DFT results

formula  symmetry  case  experiment  functional  remark  result
ZrGe2  P6222, no. 180  -  -  PET-OMat-S (machine-learned potential)  -  E_form -0.54 eV per atom
MgMnRhPt  F-43m, no. 216  -  -  DFT-PBEsol  -  mean atomic volume 14.2 Å3/atom
Na6CdSn2  C2/m  at 4 GPa  -  DFT (LDA)  -  mean atomic volume 22.7 Å3/atom
LaAuSe2  Pnnm, no. 58  at the lattice parameters of LaAuS2  -  DFT-HSE06  -  mean nearest-neighbour distance 2.565 angstrom; avg. 1NN shell distance (Se site) 2.446 angstrom
K2TeBr4I2  C2/m, no. 12  (010) plane strained biaxially by -3%  -  HSEsol  -  calculated band gap E_g 2.37 eV
Cu6MgGe  Cmmm, no. 65  Cmmm site ordering  -  DFT-r2SCAN  -  E_form 0.00 eV per atom
Fr3K2AgSbP  R3m, no. 160  -  -  rSCAN  -  calculated band gap E_g 1.09 eV
Y2FeC  Immm, no. 71  nonmagnetic calculation  -  AM05  -  mean atomic volume 20.2 Å3/atom
ZrTaReMoS8  Pmm2  -  -  rVV10  -  E_form -1.05 eV per atom
CaCoNi3O8  R-3m  -  -  DFT-PBEsol  -  near-Fermi-level density of states (DOS, window half-width ≈ 0.4 eV) 0.576 states/eV per atom; spin polarization P close to the Fermi level 32.60 %; arithmetic mean of the Voigt and Reuss shear moduli 46.01 GPa; Young's modulus (Voigt–Reuss–Hill average) 120.0 GPa; elastic modulus C11 262.2 GPa; elastic modulus C12 107.0 GPa
Mg2Y3In  P-3m1, no. 164  -  -  MGGAC  -  near-Fermi-level density of states (DOS, window half-width ≈ 0.2 eV) 0.667 states/eV per atom
Ta6NbWC4N4  Fmm2  -1% uniaxial strain along [010]  -  HSE12  -  near-Fermi-level density of states (DOS, window half-width ≈ 0.4 eV) 0.309 states/eV per atom
Ta3Ir2  P4/mmm, no. 123  -  -  DFT-HSE06  -  near-Fermi-level density of states (DOS, window half-width ≈ 0.2 eV) 0.625 states/eV per atom
CaFeNiSi2  I-4m2, no. 119  (001) plane strained biaxially by -2%  -  r2SCAN-L  -  mean atomic volume 14.7 Å3/atom
Mo2SSe2Te  P3m1, no. 156  (0001) plane strained biaxially by +2%  -  rev-vdW-DF2  -  mean atomic volume 21.6 Å3/atom
SrCaAg2O4  C2/c, no. 15  -  -  DFT-PBEsol  -  energy relative to the ordered P-1 structure 1.580 meV atom⁻¹
Ag2InAsSe4  I-4, no. 82  at the lattice parameters of Ag2InAsTe4  -  PBE0  -  calculated smallest direct gap 2.364 eV
Pd3S  Cmcm, no. 63  (010) plane strained biaxially by +2%  -  DFT-PBEsol  -  mean atomic volume 15.5 Å3/atom
MgGeO3  R3, no. 146  (0001) plane strained biaxially by -3.6%  unstrained MgGeO3 (Pbca): optical gap = 5.68 eV (polycrystal, 295 K, diffuse reflectance)  DFT-HSE06  -  calculated smallest direct gap 4.993 eV; strain energy 38.37 meV atom⁻¹; direction-averaged in-plane stress σ_ip (positive for tension) -18.47 GPa
C5H4N2O3S2  P-1, no. 2  at 0.5 gigapascals  C5H4N2O3S2 (P-1) at ambient pressure: volume = 11.38 Å³/atom (293 K, diffraction)  r2SCAN+D3(BJ)-ATM  -  mean atomic volume 10.6 Å3/atom
ScBi2SeS3Cl  Cm, no. 8  (001) plane strained biaxially by -0.75%  -  DFT-HSE06  doubtful: a label or description may not fit the structure that was computed  ε_⊥ (normal to the (001) plane) 0.508 %
CTe2  Pbcn  -0.8% biaxial strain in the (001) plane  -  rVV10  -  hole effective mass (harmonic mean over directions) 0.275 m0; strain energy 0.250 meV atom⁻¹; direction-averaged in-plane stress σ_ip (positive for tension) -0.150 GPa
LiCoSe2  R-3m, no. 166  -  -  HSE03  -  mean atomic volume 16.8 Å3/atom
RuO2  C2/m, no. 12  -  -  PBEsol+DMFT  -  maximum long-time d-shell magnetic moment in the paramagnetic phase 0.697 μB; largest unscreened (instantaneous) d-shell local moment 1.747 μB; quasiparticle mass renormalization 1.629